Compound	Symmetry	Case	Functional	Atomic volume [Å3/atom]	experimental value
rutile MgF2	P42/mnm	+1% biaxial strain in the (001) plane	SevenNet-0 (machine-learned potential)	11.4	unstrained MgF2 (P42/mnm): volume = 10.88 Å³/atom (diffraction)
rhombohedral sodium niobate	R3c	-	LDA	11.8	volume = 11.93 Å³/atom (84 K, diffraction)
TiRu₂IrO₈	P2/m	+1.6% axial strain in the [100] direction	SevenNet-0 (machine-learned potential)	10.9	-
TaW	Cmmm	-	MACE-MPA-0 (machine-learned potential)	17.0	-